DFT results

K4MgTe3O12 (space group P1) / r2SCAN meta-GGA / cell volume per atom: 15.2 Å³/atom
Nb2Ni3CdSn3 (space group Imm2) / r2SCAN meta-GGA / total magnetic moment per atom: 0.00 Bohr magnetons per atom
Mg(OH)2·H2O (space group C2, No. 5), species: H2O, start: crystal / r2SCAN+D3 / theoretical weight loss on complete H2O release: 47.2 %
Cs8Fe2O3Te4 (space group P-3m1, No. 164) / r2SCAN+rVV10 / density: 4.50 g/cm^3 / crystal binding energy relative to isolated atoms: 3.40 eV atom⁻¹
LiOsO3 (space group P6_3, No. 173) / r2SCAN meta-GGA / total magnetic moment per atom: 0.00 Bohr magnetons per atom
T′-La2CuO4 (space group I4/mmm, No. 139) / r2SCAN+rVV10 / maximum magnetic moment on an individual atom: 0.48 μ_B / magnetisation μ_0M: 0.00 T / magnetic energy difference ΔE = E_other − E_FM (lowest-energy other order): -41 meV per magnetic atom [measured: La2CuO4 (phase not stated): ordered moment 0.48 μB (powder, for Cu, 10 K, sample with Neel temperature 220 K, neutron diffraction)]
Cr2GeS4 (space group Ima2, No. 46) / r2SCAN meta-GGA / ΔE_f: -0.76 eV atom⁻¹
Cu2Mn4Se5 (space group Cm, No. 8) / r2SCAN meta-GGA / calculated energy gap: 0.40 eV
CaEuAs2 (space group P6_3/mmc, No. 194) / r2SCAN meta-GGA / total magnetic moment per atom: 0.00 Bohr magnetons per atom
Sr2LaGaS5 (space group Fmmm, No. 69) / r2SCAN meta-GGA / density: 4.19 g/cm^3 / formation energy with respect to competing phases: 62 meV/atom / crystal binding energy relative to isolated atoms: 4.79 eV atom⁻¹
RbVO2 (space group I-42d, No. 122) / r2SCAN meta-GGA / ΔE_f: -2.21 eV atom⁻¹
VTcI6 (space group Fdd2, No. 43), transition: Néel / r2SCAN linear response / mean-field T_N from linear-response exchange constants: 457 K
LiNbCo2 (space group Fm-3m) / r2SCAN meta-GGA / ΔE_f: 0.06 eV atom⁻¹
TiCo2As (space group Fm-3m, No. 225) / r2SCAN meta-GGA / density: 8.00 g/cm^3 / formation energy with respect to competing phases: 341 meV/atom / crystal binding energy relative to isolated atoms: 4.56 eV atom⁻¹ / DOS at E_F: 0.36 per eV per atom
Mg2VO3 (space group P-3m1) / HSE06 hybrid DFT / maximum magnetic moment on an individual atom: 2.17 μ_B / magnetisation μ_0M: 0.00 T / magnetic energy difference ΔE = E_other − E_FM (lowest-energy other order): -285 meV per magnetic atom
La2RhI2 (space group R-3m, No. 166) / DFT (PBE) / ΔE_f: -1.16 eV atom⁻¹
KO3 (space group I4/mcm, No. 140), compare: mixture / DFT-LDA / V_0 (LDA): 14.74 Å³/atom / energy of formation ΔE_f (DFT-LDA): -0.880 eV atom⁻¹ / maximum local magnetic moment (LDA): 0.26 μ_B [measured: volume 16.64 Å³/atom (253 K, diffraction), formation enthalpy -260.2 kJ/mol (298 K)]
ScCr2Te4 (space group C2/m, No. 12) / DFT (PBE) / total magnetic moment per atom: 0.99 Bohr magnetons per atom
VWP2 (space group P63/mmc) / r2SCAN meta-GGA / total magnetic moment per atom: 0.00 Bohr magnetons per atom
KBaMnIO6 (space group F-43m) / r2SCAN+U / calculated energy gap: 1.10 eV
Mg3Ru8Sn5 (space group Pm-3m) / r2SCAN meta-GGA / ΔE_f: -0.14 eV atom⁻¹
Cd3TeO6 (space group P21/c) / HSE06 hybrid DFT / ΔE_f: -1.12 eV atom⁻¹
PbS2O7 (space group C2/c, No. 15) / r2SCANh / total magnetic moment per atom: 0.00 Bohr magnetons per atom
KCoF4 (space group C2/m) / r2SCAN+U / ΔE_f: -2.50 eV atom⁻¹